DFT results

Gd3ZrBi5 (P63/mcm) by PBE+U => magnetization M 0.79 μB/atom
Li2TaNbO6 (R-3), +4.5% [0001] uniaxial strain by HSE06@PBE => calculated direct gap Eg,dir 4.688 eV
Pb2GaVO6 (Pmm2) by RPBE (remark: doubtful) => electron effective mass 1.71 mₑ
Hg2ZnTe3 (C2), +0.5% [100] uniaxial strain by HSE06 => calculated direct gap Eg,dir 1.462 eV
BN (P-6m2), at 1 GPa by rev-vdW-DF2 => calculated electronic band gap 4.28 eV; vs lab value: BN (P-6m2) at ambient pressure: optical gap = 6.04 eV (deep-UV cryogenic micro-photoluminescence of the exciton)
TiV3O8 (C2/m) by PBEsol => bulk elastic modulus 242 GPa
wurtzite CdS (P63mc), under biaxial strain of +2% in the (0001) plane by PBEsol (remark: doubtful) => average high-frequency dielectric constant 6.321, static refractive index n(0) averaged over directions 2.514; vs lab value: unstrained CdS (P63mc): electronic permittivity = 5.26; unstrained CdS (wurtzite, P63mc): refractive index = 2.529
LuAlSi2O7 (C2/c) by r²SCAN => ρ_calc 4.944 g/cm^3, average nearest-neighbor distance 1.695 Å, lattice parameter a 9.784 Å, b-axis length 8.462 Å, lattice constant c 6.558 Å, cell angle beta (conventional cell) 113.7 deg
AlBN2 (P-4m2) by PW91 => volume per atom 8.2 Å^3/atom
LaYPt4Ge4 (P4mm), with the lattice vectors of LaYPt4Si4 by PBEsol => DOS at EF 0.558 states/eV per atom
zinc blende GaN (F-43m), at 8 GPa by HSE06@PBE => calculated electronic band gap 3.34 eV; vs lab value: GaN (zincblende, F-43m) at ambient pressure: band gap = 3.28 eV (0 K)
Al4N3P (P-6m2) by PBE+D3(BJ) => lowest optical phonon frequency at Γ (imaginary shown as negative) -387.2 1/cm
Na2Bi2S3Se (Imm2), uniaxially strained by +1.6% along [001], zero transverse strain by PBE => average nearest-neighbor distance 2.844 Å, shortest center-to-vertex distance in the S coordination polyhedron 2.818 Å, longest S bond length in the first coordination shell 3.356 Å
NiAl (R-3m) by PBEsol => ρ_calc 5.832 g/cm^3, average nearest-neighbor distance 2.482 Å, lattice parameter a 2.701 Å, mean bond length between the Ni site and its 12 nearest neighbours 2.591 Å; vs lab value: NiAl (B2, Pm-3m): density = 5.9 g/cm³
WMo3 (P2/m) by WC => density of electronic states g(E) within roughly 0.4 eV on either side of the Fermi level 0.614 states/eV per atom
ZnSn3Te4 (Pm-3m) by SevenNet-0 (machine-learned potential) (remark: without LO-TO splitting) => top zone-centre optical mode 77 1/cm
BaZrNi10 (P6/mmm), under biaxial strain of +2% in the (0001) plane by PBE => lattice parameter a 5.003 Å, lattice constant c 7.912 Å, ρ_calc 7.897 g/cm^3, average nearest-neighbor distance 2.497 Å, shortest center-to-vertex distance in the Ni coordination polyhedron 2.399 Å, longest Ni bond length in the first coordination shell 2.888 Å
Ba2Mn2CuO5 (Cmmm) by PBE+U => formation energy -2.12 eV atom⁻¹
SnSi11 (C222), at 6 GPa by r²SCAN => calculated electronic band gap 0.00 eV
Ge2BiAsTe5 (P3m1) by HSE06@PBE => calculated direct gap Eg,dir 0.624 eV
LiLu4AlSe8 (F-43m), under biaxial strain of -2.4% in the (110) plane by PET-MAD-S 1.6 (machine-learned potential) => E(ε) − E(0) 8.751 meV/atom, mean in-plane stress (negative in compression) -2.253 GPa
Cu6Sn5 (C2/c), +3% biaxial strain in the (001) plane by LDA => density of electronic states g(E) within roughly 0.4 eV on either side of the Fermi level 0.336 states/eV per atom, E(ε) − E(0) 16.43 meV/atom, mean in-plane stress (negative in compression) 4.882 GPa
SnZnTe2 (P4/mmm) by PBEsol (remark: doubtful: it includes the strain energy of another functional's geometry) => formation energy 0.09 eV atom⁻¹
PbHgSe2 (P-6m2), at 2 GPa by PET-OMat-S+D3(BJ) (machine-learned potential) => volume per atom 31.8 Å^3/atom